First-principles data

1. VSbO4 (No. 15), gap: G0W0: the Bethe-Salpeter equation (on r2SCAN's bands, from G0W0's gap) theoretical excitation energy of the lowest bright exciton (using the G0W0 quasiparticle gap) 2.87 eV
2. CaCdPb (No. 189): DFT-r2SCAN atomic volume 27.8 Å³ per atom
3. HfSe2 (No. 164): HSE06+D3 theoretical band gap 0.82 eV; vs observed: band gap = 1.13 eV (1T octahedral layered)
4. SrGaH5 (No. 129): r2SCAN+rVV10 magnetization M 0.00 μ_B/atom
5. KBiP2Se6 (P21): DFT-HSE06 theoretical minimum direct band gap 2.64 eV
6. KIF6 (No. 148): r2SCAN+rVV10 ΔEf -2.06 eV/atom
7. Sr2PH (No. 166): DD-r2SCANH with spin-orbit coupling difference between the lowest direct and fundamental band gaps (E_dir − Eg) in DD-r2SCANH 0.11 eV
8. NbS2ICl (P-1): DD-r2SCANH with spin-orbit coupling difference between the lowest direct and fundamental band gaps (E_dir − Eg) in DD-r2SCANH 0.03 eV
9. KN3 (No. 123): a fit to the RPA's screening (on r2SCAN's bands) inverse range of the dielectric screening 1.35 Å⁻¹
10. CaNH (No. 160), gap: HSE06, wavelength: 589, thickness: 500: DFT-r2SCAN theoretical Kane energy EP of the lowest direct interband transition 1.45 eV
11. Hf2AsS2 (No. 166): rev-vdW-DF2 atomic volume 21.2 Å³ per atom
12. CuAlAsI (R3m): a calculation of effective masses (r2SCAN on HSE06's structure, without spin-orbit coupling) smallest principal effective mass of holes 0.44 m₀, effective hole mass mh* along the direction of largest mass 1.24 m₀, energy separation between the highest and second-highest valence bands at the VBM k-point 0.00 eV, smallest vertical gap to the next band up among states near the conduction band edge 1.17 eV, minimum splitting between the top two valence bands near the VBM 0.00 eV, average effective mass of the heavier carrier (r2SCAN) 0.77 m₀
13. Mg2ZnBN3 (No. 47): DFT-HSE06 theoretical minimum direct band gap 2.38 eV
14. cubic TbH3: DFT-HSE06 (remark: 4f levels left out) theoretical band gap 0.00 eV
15. AgAlGeTe4 (No. 82): r2SCAN+rVV10 magnetization M 0.00 μ_B/atom
16. NaHf2S4 (No. 10): r2SCAN+rVV10 ħω_p (largest principal component) 4.02 eV, plasma frequency spread Δωp (max − min) 2.98 eV
17. Cs3In4Bi4 (No. 139): PBE, from the Fermi surface mean free-carrier plasma frequency ωpl 3.31 eV
18. Tm3ScTe6 (No. 12): PBEsol with Hubbard-I f levels theoretical Eg in the Hubbard-I limit (zero or 4f-level-limited) 0.0 eV
19. Sc2O2S (No. 194), gap: HSE06, wavelength: 589, thickness: 500: an independent-particle absorption spectrum (r2SCAN, shifted to HSE06's gap) theoretical energy of the absorption threshold above the fundamental gap 0.63 eV, polarization-dependent absorption edge shift 0.48 eV, absorption coefficient at 589 nm 0.00 per μm, photovoltaic efficiency limit for an absorber thickness of 500 nm 0.2 %, Vd 19.5
20. SrMgSi (No. 62): DFT-r2SCAN density 3.05 g/cm³, energy relative to competing phases 12 meV per atom, cohesive energy 3.19 eV/atom
21. Sr2MgCd2 (No. 12): DFT-r2SCAN atomic volume 33.6 Å³ per atom
22. rutile MnF2: DFT-HSE06 ΔEf -2.92 eV/atom; vs observed: formation enthalpy = -189 kcal/mol, or -2.73 eV/atom (single crystal, 298 K)
23. Heusler ScPd2Al: DFT-PBEsol ωln 9.2 meV, intrinsic London penetration depth 42 nm, ξ0 (clean limit) 767 nm, spread of SC gap Δ(k) over the FS 114 %, electron–phonon coupling constant times mean square phonon energy 100 meV²
24. Sc2IrH2 (I4/mmm): DFT-r2SCAN Drude plasma frequency calculated with r2SCAN 3.82 eV, r2SCAN square-wire resistivity ρ (w = 8 nm, T = 300 K) 21.8 uOhm cm, r2SCAN electron-phonon resistivity at 77 K in the Ziman approximation 1.15 uOhm cm, phonon-limited temperature coefficient of resistivity α (r2SCAN, 300 K) 0.434 % per K, τ_Drude (300 K, r2SCAN) 28.0 fs, resistivity anisotropy ρ_max/ρ_min (r2SCAN) 1.36
25. TcP3 (No. 62): DFT-r2SCAN magnetization M 0.00 μ_B/atom
26. Ta2PdS6 (No. 12): optB86b-vdW ΔEf -0.92 eV/atom
27. Ta2SbS4 (No. 164): r2SCAN+rVV10 solar absorptance αs (flat surface) 56 %, plasmonic FOM (−Re ε/Im ε) at 633 nm 0.00, reflectivity R(λ = 633 nm) 34 %
28. MgAuIn (F-43m), wavelength: 633, thickness: 10: PBE, for the best-conducting or the mean polarisation lowest plasmon excitation energy (polarization-averaged or polarized along the best-conducting direction) 7.90 eV
29. TlSiH2Cl (No. 11): r2SCAN+rVV10 ΔEf -0.43 eV/atom
30. NaTlI2 (I4/mcm): DFT (LDA) ΔEf -0.87 eV/atom
31. Li4HgP2 (No. 160): DFT-r2SCAN shear modulus G 35 GPa, modulus of elasticity 84 GPa
32. TlLaP2Se6 (No. 14): r2SCAN+rVV10 density 5.44 g/cm³, energy relative to competing phases -46 meV per atom, cohesive energy 3.82 eV/atom